First-principles data

rock-salt SrTe, structure relaxed with r2SCAN+rVV10
functional: GLLB-SC
calculated least direct gap: 4.14 eV
expt.: smallest direct gap = 3.6 eV (optical spectroscopy)

orthorhombic IrSe<sub>2</sub> (Pnma)
functional: DFT (r2SCAN)
volume: 19.9 Å³ per atom
expt.: volume = 19.35 Å³/atom (diffraction)

hcp Gd (P6<sub>3</sub>/mmc)
functional: hybrid DFT (HSE06)
bulk modulus: 38 GPa
expt.: bulk modulus = 37.9 GPa (hexagonal)

A15 GaCr<sub>3</sub>
functional: PBE+D3
lattice constant a: 4.547 Å
expt.: a = 4.65 Å (A15)

chalcopyrite-type ZnGeP<sub>2</sub>, geometry: r2SCAN
functional: evGW0
calculated band gap: 2.08 eV
expt.: band gap = 2.2 eV (chalcopyrite, 298 K)

Hf2Au (I4/mmm)
functional: DFT (r2SCAN)
volume: 20.2 Å³ per atom
expt.: volume = 20.19 Å³/atom (diffraction)

rock-salt LiI
functional: DFT (r2SCAN)
lattice constant a: 6.023 Å
expt.: a = 6 Å (rock salt, X-ray diffraction)

Mg2Pb (Fm-3m)
functional: OFR2
formation energy: -0.12 eV per atom
expt.: formation enthalpy = -0.1821 eV/atom (antifluorite, 300 K)

AlScO<sub>3</sub> perovskite
functional: hybrid DFT (HSE06)
elastic constant C33: 418 GPa
elastic constant C44: 125 GPa
elastic constant C66: 167 GPa

NaCl-type LiH
functional: r²SCANh
formation energy: -0.48 eV per atom
expt.: formation enthalpy = -21.666 kcal/mol (298 K, reaction calorimetry with water)

Fe2P-type Pt<sub>2</sub>Ge
functional: MACE-MPA-0 (a learned potential that was trained on PBE), at its own relaxed structure and not DFT's
formation energy: -0.35 eV per atom

ferberite (WFeO<sub>4</sub>) (P2/c)
functional: revTPSS
volume: 11.0 Å³ per atom
expt.: volume = 11.66 Å³/atom (diffraction)